Simulation summary

1. beta-Ga2O3 [C2/m], (100) surface, 18.2 Å film: PBE CBM depth below vacuum 5.05 eV; vs measured: electron affinity 4 eV (single crystal, (100) face, photoemission spectroscopy)
2. WK₂Cl₆ [Fm3̄m, #225], point defect Cs_K, 1-in-8 replacement: PET-MAD-S 1.6 (machine-learned potential) ΔE_sub -0.26 eV